Formula & Symmetry & Method & Remark & Result & observed \\
\hline
tetragonal Ti$_{2}$SnO$_{6}$ & P$\bar{4}$2$_{1}$m & r²SCANh & - & theoretical least direct gap 3.30 eV; density 5.27 g/cm³ & - \\
CsHoZnTe3 & Cmcm & HSE06 & 4f levels left out & theoretical least direct gap 2.16 eV; theoretical band gap with spin-orbit coupling 1.91 eV & band gap 2.12 eV (orthorhombic, approximate), band gap 2.12 eV (approximate value) \\
rhombohedral Li$_{2}$ZrWO$_{6}$ & R3 & HSE06 & - & theoretical least direct gap 4.79 eV; theoretical band gap with spin-orbit coupling 4.59 eV & - \\
chalcopyrite CdSiAs$_{2}$ & - & HSE06 & - & theoretical least direct gap 1.43 eV; theoretical band gap with spin-orbit coupling 1.38 eV; density 5.03 g/cm³; energy above competing phases -42 meV/atom & band gap 1.6 eV (chalcopyrite, 298 K), band gap 1.6 eV, density 5.12 g/cm³ (chalcopyrite, 298 K, X-ray) \\
triclinic ZnMoO$_{4}$ & P$\bar{1}$ & HSE06 & - & theoretical least direct gap 5.37 eV; density 4.26 g/cm³; energy above competing phases -23 meV/atom & optical gap 3.96 eV (roughly, as the cut-off of a 2 mm thickness, at an unstated temperature, by optical transmission, on a single crystal), density 4.34 g/cm³ \\
monoclinic Li$_{2}$SnO$_{3}$ & C2/c & HSE06 & - & theoretical least direct gap 5.23 eV; theoretical band gap with spin-orbit coupling 5.10 eV & - \\
tetragonal Li$_{2}$ZnSiTe$_{4}$ & I$\bar{4}$2m & HSE06 & - & theoretical least direct gap 1.82 eV & - \\
BiInS2 & P21/m & HSE06 & - & theoretical least direct gap 0.22 eV; theoretical band gap with spin-orbit coupling 0.00 eV & - \\
monoclinic Cs$_{2}$Zn$_{3}$F$_{8}$ & C2/m & HSE06 & - & theoretical least direct gap 6.73 eV & - \\
triclinic Cs$_{2}$Cu$_{2}$Sb$_{2}$Se$_{5}$ & P$\bar{1}$ & HSE06 & - & theoretical least direct gap 1.68 eV & - \\
orthorhombic Li$_{2}$MgH$_{4}$ & Cmmm & HSE06 & - & theoretical least direct gap 5.06 eV & - \\
monoclinic Al$_{3}$BN$_{4}$ & Cm & HSE06 & - & theoretical least direct gap 5.32 eV; density 3.33 g/cm³; energy above competing phases 262 meV/atom & - \\
trigonal Cs$_{2}$TeO$_{3}$ & P321 & HSE06 & - & theoretical least direct gap 4.91 eV; theoretical band gap with spin-orbit coupling 4.76 eV; density 4.48 g/cm³; energy above competing phases -106 meV/atom & - \\
triclinic Ba$_{2}$Zn$_{7}$F$_{18}$ & P$\bar{1}$ & HSE06 & - & theoretical least direct gap 6.78 eV & - \\
tetragonal Ca$_{3}$UN$_{4}$ & I4/mmm & HSE06 & - & theoretical least direct gap 2.61 eV & - \\
hexagonal Bi$_{2}$Si$_{3}$O$_{9}$ & P6$_{3}$/m & HSE06 & - & theoretical least direct gap 5.09 eV & - \\
orthorhombic RbSrTaS$_{4}$ & Pnma & HSE06 & - & theoretical least direct gap 3.22 eV & - \\
monoclinic AuPO$_{4}$ & C2/c & HSE06 & - & theoretical least direct gap 3.56 eV & - \\
monoclinic KAlTi$_{3}$O$_{8}$ & Cm & HSE06 & - & theoretical least direct gap 4.27 eV & - \\
monoclinic Au$_{2}$Ga$_{2}$Te$_{3}$Se & C2 & HSEsol & - & theoretical least direct gap 0.22 eV; theoretical band gap with spin-orbit coupling 0.07 eV; density 7.46 g/cm³; energy above competing phases 33 meV/atom & - \\
orthorhombic Ga$_{5}$As$_{3}$Te$_{3}$ & Pmm2 & HSE06 & - & theoretical least direct gap 0.43 eV & - \\
K2NiF4-type Ba$_{2}$PbO$_{4}$ & - & HSE06 & - & theoretical least direct gap 3.11 eV & - \\
trigonal Li$_{2}$HfN$_{2}$ & P$\bar{3}$m1 & r²SCAN & - & theoretical least direct gap 3.12 eV & - \\
olivine-type Mg$_{2}$SiSe$_{4}$ & - & HSE06 & - & theoretical least direct gap 3.07 eV & - \\
cubic Sr$_{6}$SnO$_{8}$ & Fm$\bar{3}$m & HSE06 & - & theoretical least direct gap 4.05 eV; theoretical band gap with spin-orbit coupling 3.96 eV & - \\
trigonal SrAlGeF & P3m1 & HSE06 & - & theoretical least direct gap 1.91 eV & - \\
CuNbO3 & C2/m & HSE06 & - & theoretical least direct gap 2.25 eV; theoretical band gap with spin-orbit coupling 2.20 eV & smallest direct gap 2.09 eV (powder, diffuse reflectance), band gap 2.0 eV (approximate value) \\
MgO & Pm-3m & HSE06 & - & theoretical least direct gap 5.29 eV & MgO (rock-salt, Fm-3m): band gap 7.8 eV (approximate) \\
orthorhombic perovskite SrZrO$_{3}$ & Pnma & HSE06 & - & theoretical least direct gap 5.34 eV & - \\
trigonal CsRb$_{2}$Ho(PO$_{4}$)$_{2}$ & P$\bar{3}$m1 & HSE06 & 4f levels left out & theoretical least direct gap 6.93 eV & - \\
monoclinic Cu$_{2}$CdSiTeSe$_{3}$ & Cm & HSE06 & - & theoretical least direct gap 1.42 eV & - \\
rhombohedral Ba$_{2}$Zr$_{7}$O$_{16}$ & R$\bar{3}$ & HSE06 & - & theoretical least direct gap 5.69 eV; density 5.95 g/cm³; energy above competing phases 29 meV/atom & - \\